Computed values

## w-BN, under biaxial strain of -0.75% in the (0001) plane
HSE06@PBE results
calculated smallest direct gap: 9.994 eV
measured: BN (hexagonal layered, P63/mmc): smallest direct gap = 6.36 eV (film, 300 K, photocurrent excitation spectroscopy)